Formula; Space group; Case; Method; Remark; Result; experiment
Y4CN; C2/m; -; DFT-r2SCAN; -; volume 22 Å³/atom; -
Mn3Cr3O8; C2/m; -; r2SCAN+U; -; calculated least direct gap 1.21 eV; -
ErPdIn; P-62m; -; DFT-r2SCAN; -; volume 21 Å³/atom; -
Zr8O2N3; C2/m; -; DFT-r2SCAN; -; calculated band gap 0.0 eV; -
HgP; R-3m; -; r2SCANh; -; net moment 0.0 μB/atom; -
Y2GeS; I41/amd; -; DFT-r2SCAN; -; energy of formation -1.7 eV/atom; -
Ti2GaN; P63/mmc; -; phonons alone in r2SCAN, at 300 K; -; "mean free path of electrons at 300 K in r2SCAN, with any correction for spin-orbit coupling 7.7 nm; phonon-limited resistivity at 300 K 21.93 μΩ cm"; -
Zn2Ge2AsP3; C2; -; r2SCAN's bands fitted to HSE06's (with spin-orbit coupling); -; band gap of the bands used, in HSE06 with spin-orbit coupling 1.76 eV; -
Ga2Y4O; I4/mmm; -; DFT-r2SCAN; -; "mean ε2 of the transitions between bands from 800 to 2500 nm 31.1; mean absorption of a small sphere in water from 700 to 1350 nm 5.6 μm² per μm³; mean absorption of a small sphere in water from 400 to 700 nm 22.2 μm² per μm³"; -
V4Zn2O9; C2/m; -; r2SCAN+U; -; volume 10 Å³/atom; -
tetragonal thallium monoselenide; -; -; r2SCAN+rVV10; -; "density 8.32 g/cm³; energy above competing phases -26 meV/atom; cohesive energy 2.90 eV/atom"; density 8.2 g/cm³ (tetragonal)
Zn5Dy; P6/mmm; -; DFT-r2SCAN; -; "ratio of the second-greatest to the greatest of the three principal plasma energies 0.87; share of sunlight that a flat surface absorbs 41 %; transmittance of daylight through a film 200 nm thick 0.00 %; plasmonic quality −ε1/ε2 at 555 nm 0.00; reflectance at 555 nm 54 %; contrast of the reflectance between polarisations at 555 nm 7 points"; -
Sn2Ti6P; P-62m; -; the bands' velocities (r2SCAN, with PBEsol's spin-orbit correction); -; plasma energy in r2SCAN, with any correction for spin-orbit coupling 2.38 eV; -
Cu3BiO6; Cmmm; (021) face; DFT-r2SCAN; -; work function 5.6 eV; -
La3Sc5O12; Ia-3d; -; DFT-r2SCAN; -; bulk modulus 135 GPa; -
SnMnTl2Se4; I-42m; (100) face; DFT-r2SCAN; -; surface energy 0.2 J/m2; -
MgFeGaO4; Imma; -; DFT-r2SCAN; -; net moment 0.0 μB/atom; -
LiMgPdSn-type AlCoFeV; -; -; DFT-r2SCAN; -; volume 12 Å³/atom; -
RbSmC2O6; C2/c; (10-1) face; r2SCAN+rVV10; -; surface energy 0.6 J/m2; -
chalcopyrite CdSiAs2; I-42d; -; r2SCAN+rVV10; -; calculated least direct gap 1.15 eV; band gap 1.6 eV
Sc4Ba3O9; R-3m; -; r2SCAN0; -; energy of formation -3.6 eV/atom; -
MnTa2B2; P4/mbm; -; r2SCAN+rVV10; -; net moment 0.0 μB/atom; -
Sc11Cu4Al9; Cmmm; -; r2SCAN, harmonic; -; "lowest optical phonon at Γ (negative if imaginary) by r2SCAN 84 cm⁻¹; highest phonon at Γ without the LO shift by r2SCAN 331 cm⁻¹; lowest phonon among the waves that double the cell (negative if imaginary) by r2SCAN -46 cm⁻¹; most imaginary phonon (negative, or 0 if there is none) by r2SCAN -46 cm⁻¹; top of the phonon spectrum by r2SCAN 343 cm⁻¹"; -
SnLi2Se3; Cc; temperature: 300, mass of: Li, mass: 108.0; Boltzmann equation in r2SCAN+rVV10, with Li's mass set to 108; -; "mean lattice thermal conductivity at 300 K by the Boltzmann equation in r2SCAN, with one element's mass changed 1.37 W/(m K); lattice thermal conductivity in its best direction at 300 K by the Boltzmann equation in r2SCAN, with one element's mass changed 1.67 W/(m K); lattice thermal conductivity in its worst direction at 300 K by the Boltzmann equation in r2SCAN, with one element's mass changed 1.16 W/(m K); ratio of the best direction's lattice thermal conductivity to the worst's at 300 K by the Boltzmann equation in r2SCAN, with one element's mass changed 1.44; mean lattice thermal conductivity with one isotope of each element at 300 K by the Boltzmann equation in r2SCAN, with one element's mass changed 1.40 W/(m K); mean width of the phonons, as a share of their frequency, at 300 K by the Boltzmann equation in r2SCAN, with one element's mass changed 3.02 %"; -
Ta5Se2; I4/mmm; -; optB86b-vdW; -; "density 13.43 g/cm³; energy above competing phases 3 meV/atom; states at Fermi level 0.64 per eV per atom"; -
W2Ti3O12; Pbcn; -; r2SCANh; -; "electronic permittivity 4.26; lowest optical vibration at Γ 45 cm⁻¹; highest vibration at Γ, with the longitudinal shift 1062 cm⁻¹"; -
α-Cr2SrO4; -; (010) face; DFT-r2SCAN; may be polar; surface energy 1.4 J/m2; -
BaS3; P-421m; -; G0W0@r2SCAN; -; calculated least direct gap by G0W0, before the exciton 3.03 eV; -
Al5Cu5Th2; Pmmm; -; the Boltzmann equation for a metal (on r2SCAN's electron-phonon coupling, with PBEsol's spin-orbit correction); -; "mean free path of electrons at 300 K in r2SCAN, with any correction for spin-orbit coupling 10.8 nm; phonon-limited resistivity at 300 K 22.27 μΩ cm; resistivity at 300 K of a square wire 8 nm wide in r2SCAN, with any correction for spin-orbit coupling 42.7 μΩ cm; Drude lifetime of the electrons at 300 K in r2SCAN, with any correction for spin-orbit coupling 16.8 fs; ratio of the highest to the lowest resistivity by direction in r2SCAN, with any correction for spin-orbit coupling 1.17; phonon-limited resistivity at 300 K along the best direction in r2SCAN, with any correction for spin-orbit coupling 21.17 μΩ cm"; -
Gd2CaTe4; P2/m; -; Boltzmann equation in r2SCAN; -; "share of the lattice thermal conductivity that is tunnelling between modes at 300 K by the Boltzmann equation in r2SCAN 2.95 %; mean width of the phonons, as a share of their frequency, in r2SCAN at 300 K 1.3 %"; -
SrCu4Si; Cmmm; -; DFT-r2SCAN; -; phonon-limited resistivity at 300 K along the best direction in r2SCAN, with any correction for spin-orbit coupling 11.46 μΩ cm; -
Pr4Pb2Cl3; P-3m1; -; anisotropic Eliashberg theory in r2SCAN; -; superconducting temperature by anisotropic Eliashberg theory in r2SCAN 0.9 K; -